First-principles data

With revPBE, we obtain for trititanic acid (Ti3O5(OH)2) (C2/m) a ΔE_f of -2.35 eV/atom. Calculations on eulytite (bismuth orthosilicate) with HSE06+D3 (remark: of the electrons alone, at long wavelengths) yield an optical index n of 1.95 and a linear birefringence of 0.000. In experiments on Bi4Si3O12 (I-43d), the refractive index is 2.05 (at 589 nm). Calculations on chiolite (Na5Al3F14) with r²SCAN0 yield an atomic volume of 11.2 Å³ per atom. Experiment gives it a volume of 11.63 Å³/atom (diffraction). Calculations on chrome carbide (Cr3C2) (Pnma) with RPBE yield a ΔE_f of -0.06 eV/atom. In the lab, it shows a formation enthalpy of -21.01 kcal/mol, or -0.1822 eV/atom (orthorhombic). With r2SCAN, we obtain for ZrIrSn (P-62c) an atomic volume of 19.2 Å³ per atom. Experiment gives ZrIrSn (P-62m) a volume of 18.88 Å³/atom (diffraction). With LDA, we obtain for CsSc(SeO3)2 (Pnma) a computed minimum direct band gap of 4.27 eV. As measured, CsSc(SeO3)2 (Pnma) has an optical gap of 5.2 eV (298 K, UV-vis diffuse reflectance). With r²SCAN+D3, we obtain for lithium calcium aluminum fluoride (LiCAF) a shear modulus of a randomly oriented polycrystal of 39.8 GPa, an isotropic Young's modulus of 102 GPa, a Poisson's ratio (polycrystalline average) of 0.279, a C11 of 128 GPa, a C12 of 47.6 GPa and a C13 of 56.7 GPa. Experimentally, LiCaAlF6 (P-31c) has a Young's modulus of 96 GPa. With r2SCAN, we obtain for CeRu2Si2 (I4/mmm) a magnetic moment per atom of 0.19 μB per atom. With r²SCAN+D3, we obtain for antimony(III) fluoride (SbF3) (Ama2) an atomic volume of 15.9 Å³ per atom. When it is measured, the volume is 16.76 Å³/atom (diffraction). With HSE06+D3, we obtain for altaite (lead(II) telluride) (remark: of the electrons alone, at long wavelengths) an optical index n of 4.91 and a linear birefringence of 0.000. In experiments on PbTe (Fm-3m), the refractive index is 5.8. With optB86b-vdW, we obtain for Heusler Pd2HfAl (Fm-3m) a speed of sound for longitudinal waves of 4.25 km/s, a speed of sound (shear) of 1.38 km/s and a Debye temperature (Θ_D) of 184 K. Experimentally, it has a Debye temperature of 177 K (cubic Heusler, calorimetric, heat capacity). Calculations on brucite magnesium dihydroxide with LDA yield an a of 3.099 angstrom and a unit-cell edge length c of 4.442 angstrom. Experiment gives Mg(OH)2 (P-3m1) a = 3.147, c = 4.769 Å (brucite, 299 K, X-ray diffraction). With BLYP, we obtain for L12 Cu3Au (Pm-3m) a ΔE_f of -0.04 eV/atom. As measured, it has a formation enthalpy of -29 kJ/mol (320 K). With r²SCAN+D3, we obtain for ω-tungsten diboride a bulk modulus B of 344 GPa. Experiment gives WB2 (P63/mmc) a bulk modulus of 349 GPa (powder, ultrasonic). Calculations on ThCr2Si2-type LaPd2As2 with HSEsol yield an a of 4.301 angstrom and a unit-cell edge length c of 10.193 angstrom. Calculations on LiCu3TiS4 (P-43m) (using the r²SCAN-relaxed structure) with LAK yield a computed minimum direct band gap of 2.18 eV. Calculations on BaSO4 (Pnma) with RPBE yield an atomic volume of 16.0 Å³ per atom. Measurements on it find a volume of 14.45 Å³/atom (diffraction). With PBE, we obtain for rock salt lithium iodide a shear modulus of a randomly oriented polycrystal of 12.4 GPa, an isotropic Young's modulus of 30.8 GPa, a Poisson's ratio (polycrystalline average) of 0.241, a C11 of 33.2 GPa, a C12 of 13.2 GPa and a C13 of 13.2 GPa. In experiments on LiI (Fm-3m), the shear modulus is 10.89 GPa (NaCl structure, polycrystal, 298 K, Voigt-Reuss-Hill average of single-crystal constants, from single-crystal elastic constants), the Young's modulus is 27.45 GPa (NaCl structure, polycrystal, 298 K, Voigt-Reuss-Hill average of single-crystal constants, from single-crystal elastic constants), the Poisson's ratio is 0.261 (rock salt, single crystal, 295 K, Hill average of single-crystal constants, ultrasonic pulse), the C11 is 28.5 GPa (single crystal, 298 K) and the C12 is 14 GPa (rock salt, single crystal). With r²SCAN, corrected for spin-orbit coupling, we obtain for chalcopyrite silver aluminium telluride a computed electronic band gap of 1.53 eV. When AgAlTe2 (I-42d) is measured, the band gap is 2.27 eV. Calculations on Ti3SiC2 (P63/mmc) with AM05 yield a C33 of 375 GPa, a C44 of 167 GPa and a C66 of 148 GPa. With r2SCAN, we obtain for 1T-vanadium diselenide a ΔE_f of -0.84 eV/atom. With RPBE, we obtain for Ba6Ge25 (P4132) a ΔE_f of -0.27 eV/atom. With optB86b-vdW, we obtain for holmium orthovanadate (HoVO4) (I41/amd) an a of 7.107 angstrom and a unit-cell edge length c of 6.262 angstrom. As measured, HoVO4 (I41/amd) has a = 7.121, c = 6.293 Å (diffraction). Calculations on B2 nickel titanium (Pm-3m) with HSE06+D3 yield an a of 2.969 angstrom. Measurements on TiNi (Pm-3m) find a = 3.019 Å (CsCl type).